Formula	Space group	Case	lab value	Functional	Remark	Result
high tridymite (silica)	-	applied [1-100]–[0001] shear of +2.4%	-	GLLB-SC	doubtful	hole mass (harmonic mean over directions) 1.677 m_e
Fr2AsOF5	I4mm, #107	pressurized to 4.5 GPa	-	DFT (r2SCAN)	doubtful	hole mass (harmonic mean over directions) 1.820 m_e
C14H18Ag2Cl4N2	C2/m, #12	-	-	r2SCAN+D3(BJ)	doubtful	hole mass (harmonic mean over directions) 2.892 m_e
C2H12Ga2N2	P21/c, #14	-	-	TM	doubtful	hole mass (harmonic mean over directions) 2.405 m_e
chalcopyrite CuGaS2	I-42d	-3% uniaxial strain along [110], other dimensions held	unstrained CuGaS2 (chalcopyrite, I-42d): hole mass = 0.69 m_e	PBEsol+D3	-	hole mass (harmonic mean over directions) 0.395 m_e
Pb3Zn4S5Se2	R3m, #160	-	-	DFT (r2SCAN)	-	hole mass (harmonic mean over directions) 2.179 m_e
KRbCd2Ir2Cl12	C2	-	-	DFT-PBEsol	doubtful	hole mass (harmonic mean over directions) 2.753 m_e
Ag2Bi2ZrO4Se2	I4/mmm, #139	-	-	HLE17	-	hole mass (harmonic mean over directions) 0.754 m_e
2H-ScCuO2	-	-	-	DFT (r2SCAN)	doubtful	hole mass (harmonic mean over directions) 1.916 m_e
strontium peroxide	Pnma, #62	-	-	HLE17	-	hole mass (harmonic mean over directions) 2.010 m_e
GeH3Cl	Cmc21	at 1 GPa	-	MS0	doubtful	hole mass (harmonic mean over directions) 1.371 m_e
ZnAl4Sb4Te	R3m, #160	-	-	DFT (r2SCAN)	-	hole mass (harmonic mean over directions) 0.236 m_e
delafossite cuprous aluminate	R-3m, #166	ε_[0001] = +1%, uniaxial	unstrained CuAlO2 (delafossite 3R, R-3m): hole mass = 0.6 m_e (single crystal, in the basal plane, 300 K, ARPES)	mTASK	doubtful	hole mass (harmonic mean over directions) 1.921 m_e
lead metavanadate	P-31m, #162	-	-	rSCAN	-	hole mass (harmonic mean over directions) 0.615 m_e
Rb3TaTe4	I-43m, #217	(001) in-plane biaxial strain of +2.4%	-	DFT-PBEsol	-	hole mass (harmonic mean over directions) 0.808 m_e; energy relative to the unstrained cell 4.005 meV/atom; mean in-plane stress, positive in tension 0.640 GPa
Pb7Se3Te4	R-3m, #166	[0001] axis strained by +1.6%, remaining dimensions unchanged	-	DFT (r2SCAN)	-	hole mass (harmonic mean over directions) 0.142 m_e; energy relative to the unstrained cell 1.649 meV/atom; uniaxial stress, positive in tension 1.048 GPa
Mg2TeCl2	P-3m1, #164	-	-	r2SCAN+rVV10	-	hole mass (harmonic mean over directions) 0.380 m_e
B3Sb2As	P3m1, #156	-	-	DFT (LDA)	-	hole mass (harmonic mean over directions) 0.223 m_e
benzonitrile	Pc, #7	-	-	rVV10	doubtful	hole mass (harmonic mean over directions) 7.721 m_e
CuS2O7	P-1	at 3 GPa	-	DFT-PBEsol	doubtful: the gap is so narrow that the bands may be inverted	hole mass (harmonic mean over directions) 4.812 m_e
NaSbV4O12	P-1	+2% biaxial strain in the (001) plane	-	DFT (r2SCAN)	doubtful	hole mass (harmonic mean over directions) 5.135 m_e
BaCuPTe4	I-4	-	-	DFT (r2SCAN)	doubtful: the gap is so narrow that the bands may be inverted	hole mass (harmonic mean over directions) 0.356 m_e
Tl2Al2Se3S	Pm, #6	-	-	mBEEF	-	hole mass (harmonic mean over directions) 0.950 m_e; median energy of the optical transitions 5.634 eV
ScSb3Se4Te2	-	sheet, uniaxial strain of +3% in the sheet plane, transverse to the shortest primitive vector, no Poisson relaxation	-	DFT-PBEsol	-	hole mass (harmonic mean over directions) 0.502 m_e; energy relative to the unstrained cell 4.815 meV/atom; uniaxial stress, positive in tension 1.814 N/m